First-principles data

r2SCAN predicts that rhombohedral La3O3Cl in R-3 has an n-type DOS effective mass of 3.7 m0, a Nc at room temperature of 1.8e+20 cm⁻³, an energy difference from the first conduction band to the next with the same spin of 0.03 eV, a mh* of 3.3 m0, a m*_DOS,h of 4.4 m0 and a 300 K effective density of valence-band states NV of 2.4e+20 cm⁻³. r²SCAN+rVV10 predicts that hexagonal GaTe in P63/mmc has an n-type DOS effective mass of 0.59 m0, a Nc at room temperature of 1.1e+19 cm⁻³, an energy offset of the second conduction band from the first of 0.61 eV, a mh* of 0.29 m0, a m*_DOS,h of 0.46 m0 and a 300 K effective density of valence-band states NV of 7.7e+18 cm⁻³. When GaTe (C2/m) is measured, the hole mass is 0.6 m_e (single crystal, density-of-states mass from a fit to Hall data). r2SCAN gives rhombohedral sodium thallium tin oxide Na3Tl3SnO8 in R-3m an n-type DOS effective mass of 0.30 m0, a Nc at room temperature of 4.1e+18 cm⁻³, an energy offset of the second conduction band from the first of 2.51 eV, a mh* of 2.9 m0, a m*_DOS,h of 7.5 m0 and a 300 K effective density of valence-band states NV of 5.1e+20 cm⁻³. r²SCAN+U predicts that monoclinic sodium vanadium fluoride Na3VF6 in P2_1/c has an n-type DOS effective mass of 34 m0, a Nc at room temperature of 5.1e+21 cm⁻³, an energy difference from the first conduction band to the next with the same spin of 0.00 eV, an energy distance to the bottom of the conduction band of opposite spin of 1.23 eV, a m*_DOS,h of 24 m0 and a 300 K effective density of valence-band states NV of 2.9e+21 cm⁻³. r2SCAN predicts that monoclinic Ba2SnOF6 in Cc has an n-type DOS effective mass of 0.70 m0, a Nc at room temperature of 1.5e+19 cm⁻³, an energy offset of the second conduction band from the first of 2.62 eV, a mh* of 7.4 m0, a m*_DOS,h of 6.5 m0 and a 300 K effective density of valence-band states NV of 4.2e+20 cm⁻³. r2SCAN predicts that orthorhombic rubidium neptunium fluoride RbNp2F11 in Ibam has an n-type DOS effective mass of 29 m0, a Nc at room temperature of 3.8e+21 cm⁻³, an energy difference from the first conduction band to the next with the same spin of 0.00 eV, a mh* of 19 m0, a m*_DOS,h of 15 m0 and a 300 K effective density of valence-band states NV of 1.5e+21 cm⁻³. r²SCAN+U gives CoTe2O5 in Pnma an n-type DOS effective mass of 2.5 m0, a Nc at room temperature of 9.8e+19 cm⁻³, an energy difference from the first conduction band to the next with the same spin of 0.05 eV, a mh* of 3.8 m0, a m*_DOS,h of 3.1 m0 and a 300 K effective density of valence-band states NV of 1.3e+20 cm⁻³. r2SCAN predicts that rhombohedral lanthanum gold oxide LaAuO in R-3m has an n-type DOS effective mass of 2.3 m0, a Nc at room temperature of 8.6e+19 cm⁻³, an energy offset of the second conduction band from the first of 1.10 eV, a mh* of 1.1 m0, a m*_DOS,h of 5.9 m0 and a 300 K effective density of valence-band states NV of 3.6e+20 cm⁻³. r²SCAN+rVV10 predicts that monoclinic C12H6CdF2N2O4 in C2/c has an n-type DOS effective mass of 3.1 m0, a Nc at room temperature of 1.3e+20 cm⁻³, an energy offset of the second conduction band from the first of 0.12 eV, a mh* of 3.6 m0, a m*_DOS,h of 8.3 m0 and a 300 K effective density of valence-band states NV of 6e+20 cm⁻³. r²SCAN+U gives Na2MoF6 in P42/mnm an n-type DOS effective mass of 14 m0, a Nc at room temperature of 1.3e+21 cm⁻³, an energy difference from the first conduction band to the next with the same spin of 0.00 eV, an energy distance to the bottom of the conduction band of opposite spin of 1.15 eV, a mh* of 49 m0 and a m*_DOS,h of 14 m0. r²SCAN+rVV10 predicts that trigonal K2ThSb2O6 in P-3m1 has an n-type DOS effective mass of 1.6 m0, a Nc at room temperature of 5.3e+19 cm⁻³, an energy offset of the second conduction band from the first of 0.81 eV, a mh* of 2.6 m0, a m*_DOS,h of 7.1 m0 and a 300 K effective density of valence-band states NV of 4.8e+20 cm⁻³. r2SCAN predicts that monoclinic barium yttrium vanadium oxide Ba2YV3O11 in P2_1/c has an n-type DOS effective mass of 9.1 m0, a Nc at room temperature of 6.8e+20 cm⁻³, an energy offset of the second conduction band from the first of 0.00 eV, a mh* of 8.5 m0, a m*_DOS,h of 9.6 m0 and a 300 K effective density of valence-band states NV of 7.4e+20 cm⁻³. r²SCAN+U gives tetragonal Rb2NaVOF5 in I4mm an n-type DOS effective mass of 11 m0, a Nc at room temperature of 9e+20 cm⁻³, an energy difference from the first conduction band to the next with the same spin of 0.00 eV, an energy distance to the bottom of the conduction band of opposite spin of 0.79 eV, a mh* of 19 m0 and a m*_DOS,h of 13 m0. r²SCAN+U predicts that monoclinic praseodymium cobalt platinum oxide Pr2CoPtO6 in P2_1/c has an n-type DOS effective mass of 3.8 m0, a Nc at room temperature of 1.9e+20 cm⁻³, an energy difference from the first conduction band to the next with the same spin of 0.00 eV, a mh* of 2.1 m0, a m*_DOS,h of 2.2 m0 and a 300 K effective density of valence-band states NV of 8e+19 cm⁻³. r²SCAN+U predicts that orthorhombic strontium manganese oxide Sr2Mn2O5 in Pbam has an n-type DOS effective mass of 3.3 m0, a Nc at room temperature of 1.5e+20 cm⁻³, an energy difference from the first conduction band to the next with the same spin of 0.00 eV, a mh* of 2.8 m0, a m*_DOS,h of 4.2 m0 and a 300 K effective density of valence-band states NV of 2.1e+20 cm⁻³. r²SCAN+U predicts that tetragonal potassium cobalt oxide KCoO2 in I-42d has an n-type DOS effective mass of 2.0 m0, a Nc at room temperature of 7.1e+19 cm⁻³, an energy difference from the first conduction band to the next with the same spin of 0.91 eV, a mh* of 5.3 m0, a m*_DOS,h of 4.7 m0 and a 300 K effective density of valence-band states NV of 2.6e+20 cm⁻³.